First-principles data

* Rb2U3RuO12 [R-3m]: DFT-r2SCAN magnetic moment 0.00 μ_B/atom
* LaAlGe [P63/mmc]: DFT-r2SCAN L* (CIELAB colour) 72, a* value 7, b* 3, C*_ab 7
* B2 nickel monosilicide [Pm-3m]: DFT-r2SCAN modulus of rigidity 27.8 GPa, modulus of elasticity in tension 79.8 GPa, lateral contraction ratio ν 0.43, density 6.57 g/cm³, hydrostatic bulk modulus 201 GPa, universal anisotropy index (5G_V/G_R + K_V/K_R − 6) 8.9 [observed: NiSi (B31 (MnP type), Pnma): density 5.86 g/cm³; NiSi (Pnma): Young's modulus 132 GPa (average in polycrystalline thin film), bulk modulus 165 GPa (powder, 300 K, synchrotron X-ray diffraction in a diamond anvil cell)]
* orthorhombic Ta6NbPd [Cmmm]: DFT-r2SCAN EFG tensor eigenvalue V_zz for Nb 10.8 ×10²¹ V/m², EFG asymmetry (Nb) 0.04, absolute value of eQV_zz/h at the niobium nucleus 83.9 MHz, highest NQR transition frequency for Nb 14.0 MHz, EFG tensor eigenvalue V_zz for Pd -2.52 ×10²¹ V/m², EFG asymmetry (Pd) 0.50
* monoclinic Cs3UNp2S6 [C2/m]: r2SCAN+rVV10 minimum U–S interatomic distance 2.82 Å, minimum Np–S interatomic distance 2.83 Å, minimum Cs–S interatomic distance 3.48 Å
* La4ScS7 [Cm]: r2SCAN+rVV10 volume 24.9 Å³/atom
* K2Ni3S4 [Fmmm]: r2SCAN shifted to the HSE06 gap n(0) 2.43, ε_inf 5.89, n(589 nm) 2.68, optical anisotropy Δn in the long-wavelength limit 0.135, 589 nm birefringence 0.094, direct absorption edge (α = 1 μm⁻¹) 2.53 eV
* thallium molybdenum purple bronze (TlMo6O17): DFT-HSE06 highest Mo on-site moment magnitude within atom-centered spheres 0.28 Bohr magnetons, highest O on-site moment magnitude within atom-centered spheres 0.12 Bohr magnetons
* monoclinic Ge2SiF8 [C2/m]: r2SCAN+rVV10 hole density-of-states effective mass 7.0 m₀, N_V (300 K) 4.6e+20 cm^-3, energy separation ΔE to the next valence band 0.42 eV
* trigonal Rb3Cd2MnCl9 [P-3m1]: r2SCAN+U+rVV10 magnetic moment 0.00 μ_B/atom
* orthorhombic GeAs2Te4 [Pnma]: r2SCAN+rVV10 electron effective mass 0.37 m₀
* cubic MnIr7 [Fm-3m], 193Ir Mössbauer resonance: DFT-r2SCAN mean isomer shift δ with respect to metallic iridium 0.21 mm/s